DFT results

Formula, Space group, Functional, Remark, Result, measured
strontium manganese arsenide SrMnAs, P6_3/mmc, r2SCAN, -, largest local moment 3.74 Bohr magnetons; magnetization 0.00 T; spin polarization ratio at the Fermi energy (absolute value) 0.0 %; energy of the lowest non-ferromagnetic order relative to the ferromagnetic state -33 meV per magnetic atom, -
iron cobalt ruthenium germanide FeCoRuGe, P2_1/m, r2SCAN, -, largest local moment 3.16 Bohr magnetons; magnetization 1.15 T; spin polarization ratio at the Fermi energy (absolute value) 74 %; energy of the lowest non-ferromagnetic order relative to the ferromagnetic state 39 meV per magnetic atom, "FeCoRuGe (F-43m): saturation moment per atom 1.25 μB (5 K, isothermal magnetisation)"
CoVF8, P21, r2SCAN+U, -, largest local moment 3.10 Bohr magnetons; magnetization 0.00 T; energy of the lowest non-ferromagnetic order relative to the ferromagnetic state -101 meV per magnetic atom, -
half-Heusler TiPdSb, -, r2SCAN, the magnetic order is undecided, largest local moment 0.89 Bohr magnetons; magnetization 0.00 T; spin polarization ratio at the Fermi energy (absolute value) 0.0 %; energy of the lowest non-ferromagnetic order relative to the ferromagnetic state 0.0 meV per magnetic atom, -
thallium manganese palladium fluoride Tl2MnPdF6, P4/mmm, r2SCAN+U, -, largest local moment 4.17 Bohr magnetons; energy of the lowest non-ferromagnetic order relative to the ferromagnetic state -206 meV per magnetic atom, -
uranium tin nitride U3SnN, Pm-3m, r2SCAN, -, largest local moment 2.22 Bohr magnetons; magnetization 1.02 T; spin polarization ratio at the Fermi energy (absolute value) 54 %; energy of the lowest non-ferromagnetic order relative to the ferromagnetic state 20.3 meV per magnetic atom, -
silver vanadium oxide Ag2VO4, Cmcm, r2SCAN, the magnetic order is undecided, largest local moment 0.32 Bohr magnetons; magnetization 0.00 T; spin polarization ratio at the Fermi energy (absolute value) 0.0 %; energy of the lowest non-ferromagnetic order relative to the ferromagnetic state -3 meV per magnetic atom, -
Eu-Pt-In compound EuPt2In, Cmcm, PBE, -, largest local moment 6.61 Bohr magnetons; magnetization 0.00 T; spin polarization ratio at the Fermi energy (absolute value) 0.0 %; energy of the lowest non-ferromagnetic order relative to the ferromagnetic state -3 meV per magnetic atom, -
Cl1 Cr1 Se1, P3m1, r2SCAN+rVV10, -, largest local moment 2.93 Bohr magnetons; magnetization 0.54 T; energy of the lowest non-ferromagnetic order relative to the ferromagnetic state 1 meV per magnetic atom, -
strontium vanadium rhenium oxide SrVReO6, P4/nmm, r2SCAN+U, -, largest local moment 1.21 Bohr magnetons; magnetization 0.03 T; spin polarization ratio at the Fermi energy (absolute value) 35 %; energy of the lowest non-ferromagnetic order relative to the ferromagnetic state -56 meV per magnetic atom, -
titanium iron ruthenium germanide TiFeRu4Ge2, I4_1/amd, r2SCAN+rVV10, -, largest local moment 3.26 Bohr magnetons; magnetization 0.45 T; spin polarization ratio at the Fermi energy (absolute value) 74 %; energy of the lowest non-ferromagnetic order relative to the ferromagnetic state 75 meV per magnetic atom, -
iron vanadium oxide Fe2V2O7, C2/m, r2SCAN, -, largest local moment 3.68 Bohr magnetons; magnetization 0.71 T; spin polarization ratio at the Fermi energy (absolute value) 100 %; energy of the lowest non-ferromagnetic order relative to the ferromagnetic state 23 meV per magnetic atom, -